Simulation summary

PBE run on PdTaGe [P4/nmm] finished: density of states within about 0.2 eV of the Fermi level = 0.669 states/eV per atom
r²SCAN run on ordered Ta0.4Nb0.6As [C2/m], at 3 GPa finished: density of states within about 0.2 eV of the Fermi level = 0.535 states/eV per atom
r2SCAN+D3(BJ) run on PbAuNd [P-3m1] finished: density of states within about 0.2 eV of the Fermi level = 1.341 states/eV per atom, spin polarisation near the Fermi level = 75.17 %, largest spin moment on one atom = 3.274 μB
PBE run on PdCo2 [P-3m1] finished: density of states within about 0.2 eV of the Fermi level = 0.811 states/eV per atom, mean Fermi velocity = 3.951 10⁵ m/s, spin polarisation near the Fermi level = -59.95 %, largest spin moment on one atom = 1.808 μB
r²SCAN run on δ′-NbN [P63/mmc], +3% biaxial strain in the (0001) plane finished: density of states within about 0.2 eV of the Fermi level = 0.213 states/eV per atom, mean Fermi velocity = 4.721 10⁵ m/s, energy relative to the unstrained cell = 41.56 meV/atom, mean in-plane stress, positive in tension = 20.07 GPa
PBEsol run on W2B [I4/mcm] finished: density of states within about 0.2 eV of the Fermi level = 0.564 states/eV per atom
PBE+SOC run on W2Ti [I4/mmm] finished: density of states within about 0.2 eV of the Fermi level = 0.886 states/eV per atom, mean Fermi velocity = 4.480 10⁵ m/s
RPBE run on MoTi3Ge4 [R3] finished: density of states within about 0.2 eV of the Fermi level = 0.764 states/eV per atom
PBE run on AlHgO2 [R-3m], at 8 GPa finished: density of states within about 0.2 eV of the Fermi level = 0.327 states/eV per atom, mean Fermi velocity = 3.914 10⁵ m/s
PBE run on RuSi2 [I4/mmm], on the lattice of RuAl2 finished: density of states within about 0.2 eV of the Fermi level = 0.770 states/eV per atom, mean Fermi velocity = 4.495 10⁵ m/s
MS2 run on NbWS4 [P-6m2] finished: density of states within about 0.2 eV of the Fermi level = 0.447 states/eV per atom
SCAN run on AlCu2Co2 [I4/mmm] finished: density of states within about 0.2 eV of the Fermi level = 0.265 states/eV per atom, spin polarisation near the Fermi level = 18.60 %, largest spin moment on one atom = 1.498 μB
PBE run on NbW [Pm-3m], at 16 GPa finished: density of states within about 0.2 eV of the Fermi level = 0.529 states/eV per atom, mean Fermi velocity = 8.939 10⁵ m/s
LDA run on PdBi2 [I4/mmm] finished: density of states within about 0.2 eV of the Fermi level = 0.444 states/eV per atom
MS2 run on CrMoAl8 [C2/m] finished: density of states within about 0.2 eV of the Fermi level = 0.328 states/eV per atom, spin polarisation near the Fermi level = 5.76 %, largest spin moment on one atom = 0.828 μB
PBE run on Ga8AuSb [C222] finished: density of states within about 0.2 eV of the Fermi level = 0.379 states/eV per atom
PBEsol run on PdCo [P-6m2] finished: density of states within about 0.2 eV of the Fermi level = 1.027 states/eV per atom, mean Fermi velocity = 3.325 10⁵ m/s, spin polarisation near the Fermi level = -73.88 %, largest spin moment on one atom = 1.922 μB [expt.: PdCo (phase not stated): ordered moment 1.97 μB (for Co, neutron diffraction)]
LDA run on B1 LaAs, -1.5% biaxial strain in the (110) plane (remark: doubtful) finished: density of states within about 0.2 eV of the Fermi level = 0.108 states/eV per atom
PBE run on Hf2ZrMoC4 [C2/m], +4.5% shear strain between [100] and [010] finished: density of states within about 0.2 eV of the Fermi level = 0.361 states/eV per atom, energy relative to the unstrained cell = 15.93 meV/atom, shear stress = 9.454 GPa
PBE run on TaP [Fm-3m] finished: density of states within about 0.2 eV of the Fermi level = 0.689 states/eV per atom
LDA run on hcp Pb [P63/mmc] finished: density of states within about 0.2 eV of the Fermi level = 0.542 states/eV per atom
PBEsol run on TaVAs2Br2, sheet, +0.5% biaxial strain in its plane finished: density of states within about 0.2 eV of the Fermi level = 0.703 states/eV per atom, spin polarisation near the Fermi level = -35.06 %, largest spin moment on one atom = 0.723 μB, energy relative to the unstrained cell = 0.428 meV/atom, mean in-plane stress, positive in tension = 0.500 N/m
PBEsol run on CoAg [R-3m] finished: density of states within about 0.2 eV of the Fermi level = 1.133 states/eV per atom, mean Fermi velocity = 3.242 10⁵ m/s, spin polarisation near the Fermi level = -73.98 %, largest spin moment on one atom = 1.759 μB
SCAN run on Si2CGe [P-4m2], +2% biaxial strain in the (001) plane finished: density of states within about 0.2 eV of the Fermi level = 0.106 states/eV per atom
PBE+rVV10L run on ordered ZrS1.5Te0.5 [P3m1], +3% biaxial strain in the (0001) plane, other dimensions held finished: density of states within about 0.2 eV of the Fermi level = 0.447 states/eV per atom
PBE run on NbWSrCsO6 [F-43m] finished: density of states within about 0.2 eV of the Fermi level = 0.252 states/eV per atom
PBEsol+SOC run on ordered Sn0.5Ge0.5 [I-4m2], at 4 GPa finished: density of states within about 0.2 eV of the Fermi level = 0.401 states/eV per atom, mean Fermi velocity = 13.00 10⁵ m/s
RPBE run on Hg2La [P6/mmm] finished: density of states within about 0.2 eV of the Fermi level = 0.844 states/eV per atom, mean Fermi velocity = 4.657 10⁵ m/s
PBE run on hcp Ni, -2.4% biaxial strain in the (11-20) plane, other dimensions held finished: density of states within about 0.2 eV of the Fermi level = 1.878 states/eV per atom, mean Fermi velocity = 2.231 10⁵ m/s, spin polarisation near the Fermi level = -82.57 %, largest spin moment on one atom = 0.666 μB [expt.: unstrained Ni (Fm-3m): ordered moment 0.6 μB (for Ni, reduced to saturation at 0 K)]
PBE run on AlZn2V [P4/mmm], -1% biaxial strain in the (100) plane finished: density of states within about 0.2 eV of the Fermi level = 0.344 states/eV per atom, mean Fermi velocity = 4.352 10⁵ m/s, energy relative to the unstrained cell = 2.396 meV/atom, mean in-plane stress, positive in tension = -2.499 GPa
PBEsol run on AlCoNi [P3m1], on the lattice of FeCoNi finished: density of states within about 0.2 eV of the Fermi level = 1.210 states/eV per atom, mean Fermi velocity = 2.264 10⁵ m/s, spin polarisation near the Fermi level = -63.53 %, largest spin moment on one atom = 1.264 μB
PBE run on A15 PtNb3 finished: density of states within about 0.2 eV of the Fermi level = 1.218 states/eV per atom